DFT results

Q: What does DFT (PBE) give for a neutral Sb-on-In antisite defect (next to 4 Sb) in In$_{3}$AsSb$_{2}$ [P3m1] (24-atom cell)?
A: The density of states within about 0.4 eV of the Fermi level is 0.153 states/eV per atom.

Q: What does DFT (PBEsol) give for Hf$_{2}$SiGeO$_{8}$ [Fmm2]?
A: The volume is 24.6 Å³ per atom.

Q: What does DFT (PBEsol) give for the (1 0 0) face of anti-rutile Ti$_{2}$N (12.4 Å film)?
A: The density of states within about 0.2 eV of the Fermi level is 0.884 states/eV per atom.

Q: What does DFT (LDA) give for a nanosheet of ordered Bi$_{2}$S$_{1.5}$Te$_{1.5}$ [C2/m] (2 layers)?
A: The cleavage energy is 0.23 J/m².

Q: What does PBE+D3(BJ) give for Li$_{3}$Al$_{2}$GaS$_{6}$ [C2]?
A: The mean electronic relative permittivity is 5.134.

Task: estimate the rev-vdW-DF2 result for a Nb-on-vanadium substitution in HfVTe$_{4}$ [P2/m] (1 in 4).
Answer: density of states within about 0.4 eV of the Fermi level 0.577 states/eV per atom, spin polarisation near the Fermi level 39.74 %, net spin moment of the cell 4.83 μB and largest spin moment on one atom 1.526 μB

Q: What does DFT (PBEsol) give for Ir$_{2}$SbAsS$_{2}$ [P2$_{1}$]?
A: The volume is 17.1 Å³ per atom.

Task: estimate the DFT (PBEsol) result for the (11-20) face of Si$_{2}$CGe [R3m] (3.5 Å film).
Answer: calculated band gap 0.84 eV

Task: estimate the DFT (PBEsol) result for the (010) surface of TiO2-II [Pbcn] (8.4 Å film).
Answer: calculated band gap 2.63 eV
Measurements on TiO2 (Pbcn) find an optical gap of 3.18 eV (nanostructure, roughly, taken as an indirect gap, at an unstated temperature, by EELS and diffuse reflectance, on a nanocrystalline powder).

Q: What does DFT (PBE) give for the (001) surface of CoCrSi2 [P21] (13.7 Å film)?
A: The surface energy is 2.10 J/m².

Task: estimate the r²SCAN+rVV10 result for the (0 0 1) face of Al$_{2}$Cu [C2/m] (4.5 Å film).
Answer: work function 4.42 eV

Task: estimate the DFT (PBE) result for a (010) surface slab of CoNiSi$_{2}$ (about 12 Å thick (on the ordered crystal's own axes)).
Answer: work function 4.19 eV